First-principles data

With r2SCAN+D3(BJ), we obtain for a free-standing 2D crystal of NbSe2Cl2 (space group P-1) (1 layer) a cleavage energy Ecl of 0.27 J/m2. With r2SCAN meta-GGA, we obtain for the (100) surface plane of Cd6SSe4Te (space group C2) (6.5 Å film) an E_vac − E_CBM of 3.94 eV. With r2SCAN meta-GGA, we obtain for the (001) surface plane of TaV2N (space group C2/m) (11.2 Å film) (remark: doubtful) a calculated band-gap energy of 0.00 eV. Calculations on a neutral vacancy on the Ti sublattice (V_Ti) in LaTi2Rh2 (space group I4/mmm) (25-atom cell, from the pure elements) with r2SCAN meta-GGA yield a formation energy of 2.32 eV. Calculations on Cs2LiAgCl4 (space group P4mm) with N12 yield a R(589 nm) of 7.688 %, an index of refraction n for 589 nm light of 1.767, an extinction coefficient at 589 nm of 0.000, an index of refraction n for 193 nm light of 2.247 and an extinction coefficient at 193 nm of 0.271. With HSE06 hybrid DFT, we obtain for Cu3In2 (space group P-3m1) a calculated band-gap energy of 0.00 eV. Calculations on Zr2Ti2Te3Se4S (space group Pm) with r2SCAN+rVV10 yield a density of electronic states g(E) within roughly 0.4 eV on either side of the Fermi level of 0.303 states/eV per atom. With PET-OMAD-S (machine-learned potential), we obtain for WMoRu6 (space group P-3m1) a lowest optical phonon frequency at Γ (imaginary shown as negative) of 83.90 cm^-1. With DFT-LDA, we obtain for the (010) surface plane of Zr2VN3 (space group Immm) (6.7 Å film) a density of electronic states g(E) within roughly 0.2 eV on either side of the Fermi level of 0.484 states/eV per atom and a largest local spin magnetic moment μ_spin of 0.004 μ_B. With HSE06 hybrid DFT, we obtain for the (101) surface of Hf4CoAg (space group P4/mmm) (9.1 Å film) a magnetic moment per atom of 0.13 Bohr magnetons per atom. With DFT (PBEsol), we obtain for the (0001) surface plane of cobalt (space group P6/mmm) (10.4 Å film) an average nearest-neighbor distance of 2.265 Å, a slab thickness between the outermost nuclei of 9.261 Å and a separation of the closest pair of atoms of 2.253 Å. With DFT (PBEsol), we obtain for the (001) surface of TaPd3 (space group Pmmn) (9.7 Å film) a surface energy per unit area of 2.00 J/m2. With HSE06 hybrid DFT, we obtain for the (101) surface plane of BaBe2N2 (space group I4/mcm) (4.7 Å film) a surface energy per unit area of 0.80 J/m2. Calculations on the (11-20) surface of Ti4Ru (space group R-3m) (6.6 Å film) with DFT (PBEsol) yield a work function of 4.42 eV. Calculations on the (001) surface plane of MnP-type nickel monosilicide (5.5 Å film) with vdW-DF2 yield a calculated band-gap energy of 0.00 eV. Experiment gives bulk NiSi (Pnma) a band gap of 0 eV (a metal, no gap). Calculations on the (101) surface plane of Ta2Rh (space group I4/mcm) (11.9 Å film) with DFT (PBEsol) yield a calculated band-gap energy of 0.00 eV. With HSE06 hybrid DFT, we obtain for the neutral Te self-interstitial (Te_i) in CdZn4Te5 (space group I-4) (30-atom cell, from the pure elements) (remark: doubtful: it includes the strain energy of another functional's geometry) a formation energy of 2.49 eV. With vdW-DF-cx, we obtain for the (11-20) surface plane of BaZrP2 (space group R-3m) (7.8 Å film) a valence band maximum below the vacuum level of 3.12 eV. Calculations on a Tl substitutional on Cd (Tl_Cd) in CdZn2Te3 (space group Cc) (1 in 6) with HSE06 hybrid DFT (remark: doubtful) yield a net spin magnetisation per cell of 0.500 μ_B and a largest local spin magnetic moment μ_spin of 0.095 μ_B. Calculations on Rb2CrF5 (space group P4/mmm) with WC yield a calculated maximum gap around the Fermi energy of 1.512 eV and a calculated HOMO-LUMO gap of 1.512 eV. Calculations on the (010) surface plane of TiRu3P2 (space group Pmc2_1) (13.6 Å film) with DFT (PBEsol) yield a work function of 4.01 eV. With r2SCAN+D3(BJ)-ATM, we obtain for an O substitutional on N (O_N) (site 4 of 4) in GaAl3N4 (space group Cc) (1 in 16) a calculated maximum gap around the Fermi energy of 3.247 eV and a calculated HOMO-LUMO gap of 0.000 eV. Measurements on Al0.75Ga0.25N (alloy, wurtzite, P63mc) find a band gap of 5.25 eV (film, 300 K, deep-UV photoluminescence). With HSE03, we obtain for Mn2CrCGe (space group I4/mcm) a density of electronic states g(E) within roughly 0.2 eV on either side of the Fermi level of 0.408 states/eV per atom, a spin polarisation in the vicinity of the Fermi level of -35.82 % and a largest local spin magnetic moment μ_spin of 2.575 μ_B. With PBEsol+DMFT, we obtain for the (100) surface plane of TiCo2NiSi2 (space group Pmn2_1) (3.6 Å film) a largest screened d-shell local moment in the paramagnetic phase of 0.127 μ_B and a highest instantaneous on-site magnetic moment of the d electrons of 1.595 μ_B. With DFT-LDA, we obtain for the (100) surface plane of TaCo5 (space group Cmmm) (7.1 Å film) a work function of 4.49 eV. Calculations on a Lu substitutional on Sc (Lu_Sc) (site 2 of 2) in Y2Sc4InN7 (space group R-3m) (1 in 12) with DD-RSH-CAM yield a calculated maximum gap around the Fermi energy of 1.464 eV and a calculated HOMO-LUMO gap of 1.464 eV. Calculations on the (001) surface plane of lithium lutetium fluoride (space group I4_1/a) (10.5 Å film) with HSE06 hybrid DFT yield a calculated minimum direct energy gap of 8.924 eV. In the lab, bulk LiLuF4 (scheelite, I41/a) shows a band gap of 10.4 eV (single crystal). With DFT (PBEsol), we obtain for Mg2Cu3Ga (space group P6_3/mmc) a ΔEf of -0.24 eV atom⁻¹. Calculations on the (11-20) surface of In3AlAs4 (space group P3m1) (6.3 Å film) with optPBE-vdW yield a valence band maximum below the vacuum level of 5.43 eV. Calculations on a neutral vacancy on the O sublattice (V_O) (next to 1 Ir) in Ba3CaIr2O9 (space group P-3m1) (30-atom cell) with r2SCAN+rVV10 yield a density of electronic states g(E) within roughly 0.4 eV on either side of the Fermi level of 0.286 states/eV per atom, a spin polarisation in the vicinity of the Fermi level of -60.21 %, a net spin magnetisation per cell of 7.998 μ_B and a largest local spin magnetic moment μ_spin of 1.117 μ_B. Calculations on VPtGa (space group I4mm) with HSE06 hybrid DFT (remark: doubtful: it includes the strain energy of another functional's geometry) yield a ΔEf of -0.56 eV atom⁻¹. With r2SCAN meta-GGA, we obtain for Nb4O5 (space group P42/nmc) a cell volume per atom of 11.9 A^3/atom. In the lab, it shows a volume of 11.83 Å³/atom (diffraction).